According to MACE-MPA-0 (machine-learned potential), Nb4W (space group I4/m, #87) ((001) biaxial strain, ε = +0.75%) (remark: without LO-TO splitting) has a highest zone-center phonon of 219 cm-1.
According to PET-OMat-S (machine-learned potential), pyrite-type magnesium peroxide ((001) biaxial strain, ε = -2%) has a mean lattice thermal conductivity at 300 K of 31.12 W/(m K) and a mean lattice thermal conductivity at 300 K with a single isotope of each element of 32.56 W/(m K).
According to GGA-PBEsol, tetragonal scheelite BiVO4 (space group I41/a) (+2% uniaxial strain along [001]) has a calculated band gap of 2.15 eV.
At the GGA-PBEsol level, BaAgSi (space group P6_3/mmc, #194) shows a calculated band gap of 0.00 eV.
According to PET-MAD-S 1.6 (machine-learned potential), HfAlC2 (space group P4/mmm, #123) has a formation energy of -0.27 eV/atom.
According to rVV10, ZrSn2S3Se3 (space group P3m1, #156) (+1.5% strain applied along the [11-20] axis) has an energy relative to the unstrained cell of 1.628 meV/atom and a uniaxial stress, positive in tension of 1.369 GPa.
At the HSE06 level, ZnPb3Sn2Te6 (space group C2/m, #12) (remark: doubtful) shows an electron effective mass of 0.19 m_e.
Experimentally, PbSe0.5Te0.5 (alloy, Fm-3m) has a band gap of 0.3 eV (300 K, optical gap). At the LDA (VWN) level, ordered PbSe0.5Te0.5 (space group R-3m, #166) shows a calculated band gap of 0.40 eV.
At the r²SCAN level, PbSn2Se3 (space group Immm, #71) (remark: without LO-TO splitting) shows a highest zone-center phonon of 131 cm-1.
According to r²SCAN, Ga2Si2O7 (space group C2/m) has a volume of 10.4 Å³/atom.
At the B1WC level, ordered Ge0.5Si0.5O2 (space group Cmmm, #65) (external pressure of 6 GPa) shows a calculated band gap of 5.21 eV.
According to GGA-PBEsol, TaPO5 (space group P4/nmm, #129) has a mean electronic relative permittivity of 4.057, a long-wavelength refractive index (mean over directions) of 2.014 and a birefringence (extraordinary less ordinary index) of 0.063.
According to GGA-PBEsol, BaPdInAl2 (space group I4mm, #107) has a resistivity times mean free path, ρλ (in the basal plane) of 12.31 10⁻¹⁶ Ω m², a resistivity times mean free path, ρλ (along c) of 20.21 10⁻¹⁶ Ω m², a Poisson's ratio (Hill average) of 0.303, a longitudinal speed of sound in a polycrystal of 4.175 km/s, a transverse speed of sound in a polycrystal of 2.221 km/s and an elastic Debye temperature of 258.9 K.
At the GGA-PBEsol level, BaHN (space group Pnma) shows a calculated smallest direct gap of 1.297 eV.
At the r2SCAN+rVV10 level, In2GaF5 (space group I4mm, #107) shows a volume of 18.9 Å³/atom.
According to r²SCAN, ordered Sn0.5Ge0.25Si0.25 (space group R3m, #160) (+3% biaxial (0001) strain at constant perpendicular cell length) has a mean distance to the nearest neighbour of 2.655 Å, a shortest distance from Si to its first shell of neighbours of 2.631 Å and a longest distance from Si to its first shell of neighbours of 2.682 Å.
At the r²SCAN level, TaAu (space group P4/mmm) shows a density of states within about 0.2 eV of the Fermi level of 0.609 states/eV per atom and a mean Fermi velocity of 6.724 10⁵ m/s.
According to r2SCAN+SOC, ordered Hf2Te0.5S0.5 (space group Amm2, #38) has a density of states within about 0.4 eV of the Fermi level of 0.396 states/eV per atom.
At the PBEsol+DMFT level, KRhSe2 (space group R3m) shows a largest lasting moment of a d shell in the paramagnet of 0.000 μB and a largest instantaneous moment of a d shell of 1.168 μB.
According to HSE06, Ge3Si (space group R3m) (-1% biaxial strain in the (0001) plane) has a volume of 21.7 Å³/atom.
At the HSE06 level, ZrNbGe2O8 (space group Immm) (at 5 GPa) shows a volume of 10.5 Å³/atom.
At the r²SCAN level, Ca4Zn4S5Se3 (space group P3m1, #156) shows a volume of 26.1 Å³/atom.
According to SG4, LaTaO4 (space group Cmc21) (+1.5% biaxial strain in the (100) plane) has an energy relative to the unstrained cell of 3.518 meV/atom and a mean in-plane stress, positive in tension of 3.007 GPa.
At the HSE06 level, CaYIr4 (space group F-43m, #216) shows a calculated band gap of 0.00 eV.